Simulation summary

With r2SCAN meta-GGA, we obtain for Bi2CuO4 (#108) a maximum on-site magnetic moment of 0.60 Bohr magnetons, a net magnetization of 0.00 T and an energy by which FM order is favored over the best competing order of -51 meV per magnetic atom. In experiments on Bi2CuO4 (P4/ncc), the ordered moment is 0.93 μB (for Cu, 1.5 K, neutron powder diffraction).

Calculations on Eu2Sc5O9 (#12) with r2SCAN meta-GGA yield a maximum on-site magnetic moment of 6.61 Bohr magnetons, a net magnetization of 0.00 T, a Fermi-level spin polarization magnitude of 0.0 % and an energy by which FM order is favored over the best competing order of -2 meV per magnetic atom.

With r²SCAN+rVV10, we obtain for PuSeI (#59) (remark: the magnetic order is undecided) a maximum on-site magnetic moment of 4.82 Bohr magnetons, a net magnetization of 0.52 T and an energy by which FM order is favored over the best competing order of 0.0 meV per magnetic atom.

Calculations on Rb3Mo2Cl9 (#194) with r²SCAN+rVV10 yield a maximum on-site magnetic moment of 1.65 Bohr magnetons and a net magnetization of 0.00 T.

With r²SCAN+U, we obtain for Cs3FeCl5 (#63) a maximum on-site magnetic moment of 3.57 Bohr magnetons, a net magnetization of 0.00 T and an energy by which FM order is favored over the best competing order of -2 meV per magnetic atom.

With r²SCAN+U, we obtain for Fe2(AsO4)(PO4) (P1) a maximum on-site magnetic moment of 3.85 Bohr magnetons, a net magnetization of 0.00 T and an energy by which FM order is favored over the best competing order of -13 meV per magnetic atom.

Calculations on C15 NpFe2 with GGA-PBE yield a maximum on-site magnetic moment of 3.09 Bohr magnetons, a net magnetization of 0.08 T and a Fermi-level spin polarization magnitude of 69 %. Experimentally, it has an ordered moment of 1.35 μB (for Fe) and a saturation moment per atom of 1.127 μB (polycrystal, magnetization).

With r2SCAN meta-GGA, we obtain for NaLaEuF6 (#143) (remark: the magnetic order is undecided) a maximum on-site magnetic moment of 6.76 Bohr magnetons, a net magnetization of 0.64 T and an energy by which FM order is favored over the best competing order of 0.0 meV per magnetic atom.

Calculations on CoTiAs2O6 (#163) with r²SCAN+U yield a maximum on-site magnetic moment of 2.60 Bohr magnetons, a net magnetization of 0.00 T and an energy by which FM order is favored over the best competing order of -2 meV per magnetic atom.

With PBE0, we obtain for RbF3 (C2/m) a maximum on-site magnetic moment of 0.51 Bohr magnetons and a net magnetization of 0.13 T.

With r2SCAN meta-GGA, we obtain for LiZnFe2O4 (I-4m2) a maximum on-site magnetic moment of 3.70 Bohr magnetons, a net magnetization of 0.00 T and an energy by which FM order is favored over the best competing order of -61 meV per magnetic atom.

With r2SCAN meta-GGA, we obtain for TlBiCu2O4 (#44) a maximum on-site magnetic moment of 0.55 Bohr magnetons, a net magnetization of 0.00 T and an energy by which FM order is favored over the best competing order of -71 meV per magnetic atom.